BaCa5ZrO8 in Immm (same cell size and shape as BaSr5ZrO8) was studied in GGA-PBEsol, where its calculated energy gap equals 3.3 eV. Ti3Mo4 in I4/mmm (under biaxial strain of -1.6% in the (001) plane) was studied in MS-PBEl, where its calculated energy gap equals 0.0 eV. Within GW (G0W0@HSE06), BaLaNiSbO6 in Cm (at p = 4 GPa) is found to have a calculated energy gap of 4.9 eV. CuNbO3 in R-3 (same cell size and shape as MnNbO3) was studied in GGA-PBEsol, where its calculated energy gap equals 1.1 eV. As measured, unstrained CuNbO3 (C2/m) has a band gap of 2.0 eV. Within DFT-LDA, Rb2MnI4 in I4/mmm (remark: not the ground state) is found to have a calculated energy gap of 0.0 eV. AuH in P6_3mc was studied in HSE, where its calculated energy gap equals 0.0 eV. Within HSE, Ti2Ta2Ru2Co3Ni3 in P1 is found to have a calculated energy gap of 0.0 eV. Within HSE, Mo5Co3Ni2 in Cm (at p = 10 GPa) is found to have a calculated energy gap of 0.0 eV. Within HSE, Nb6Sn2As in P-62m (same cell size and shape as Hf6Sn2As) is found to have a calculated energy gap of 0.0 eV. Cs2NaInCl6 in Fm-3m was studied in HSE, where its calculated energy gap equals 4.5 eV. When it is measured, the optical gap is 4.9 eV (powder, UV-vis absorption). Within r²SCAN, Y6AsBi3Sb2 in C2 (ε = +3% along [100], all other strain components zero) is found to have a calculated energy gap of 0.0 eV. Within SCAN+rVV10, SnY4S7 in P-3m1 is found to have a calculated energy gap of 1.8 eV.